Au2Bi (Fd-3m): calculated and measured properties

Superconducting temperature. Calculations give 0.4 K with anisotropic Eliashberg theory in PBEsol, 0.75 K with PBEsol + SOC, by McMillan's formula, 2.9 K with r2SCAN, by McMillan's formula, 0.77 K with PBEsol + SOC, by Allen and Dynes formula, 0.67 K with PBEsol + SOC, 3.1 K with r2SCAN, by Allen and Dynes formula, 2.8 K with DFT-r2SCAN and 0.4 K with isotropic Eliashberg theory in PBEsol. Experiment gives 1.7 K (roughly, by resistivity and heat capacity, on a single crystal) and 1.8 K.

Lattice constant a. Calculations give 7.942 Å with DFT-PBEsol, 8.082 Å with DFT-PBE and 8.03 Å with DFT-r2SCAN. In the lab it is 7.96 Å (C15 (Cu2Mg type), diffraction) and 7.942 Å (C15 (MgCu2 type)).

Volume. Calculations give 21.98 Å³/atom with DFT-PBE, 21.17 Å³/atom with r2SCAN+D3(BJ), 21.05 Å³/atom with the RPA on the volume (on r2SCAN's orbitals), 22.21 Å³/atom with SevenNet-0 (machine-learned potential), 21.54 Å³/atom with DFT-r2SCAN, 21.97 Å³/atom with PET-OMat-S (machine-learned potential), 22.28 Å³/atom with MACE-MPA-0 (machine-learned potential), 20.6 Å³/atom with DFT (LDA), 20.88 Å³/atom with DFT-PBEsol, 22.6 Å³/atom with revPBE, 20.96 Å³/atom with revTPSS, 21.17 Å³/atom with r2SCAN+rVV10, 20.82 Å³/atom with PET-OMAD-S (machine-learned potential) and 21.64 Å³/atom with PET-MAD-S 1.6 (machine-learned potential). Experiment gives 20.87 Å³/atom (diffraction).

Band gap. Calculations give 0.00 eV with HSEsol, 0.00 eV with rVV10, 0.00 eV with DFT-r2SCAN, 0.00 eV with HSE06 with spin-orbit coupling, 0.00 eV with DFT-HSE06, 0.00 eV with DFT-PBEsol, 0.00 eV with revTPSS, 0.00 eV with DFT (LDA), 0.00 eV with r2SCAN+D4, 0.00 eV with rSCAN, 0.00 eV with LDA (VWN), 0.00 eV with DFT-PBE, 0.00 eV with PBE+D3(BJ) and 0.00 eV with LAK. Experiment gives 0 eV (a metal, no gap).

Density. Calculations give 15.98 g/cm³ with DFT-PBEsol, 15.68 g/cm³ with r2SCAN+D4, 15.17 g/cm³ with DFT-PBE, 15.77 g/cm³ with r2SCAN+rVV10 and 15.49 g/cm³ with DFT-r2SCAN. In the lab it is 15.6 g/cm³ (maldonite), 15.5 g/cm³ (maldonite), 15.891 g/cm³ (maldonite (Cu2Mg type), 298 K, X-ray diffraction) and 15.46 g/cm³ (maldonite, directly measured).

Debye temperature. Calculations give 143.3 K with DFT-r2SCAN, 131.9 K with PET-MAD-S 1.6 (machine-learned potential), 163.8 K with DFT-PBEsol and 153.7 K with PET-OMAD-S (machine-learned potential). Measurements give 153 K (cubic Laves phase, single crystal, calorimetric, low-temperature heat capacity).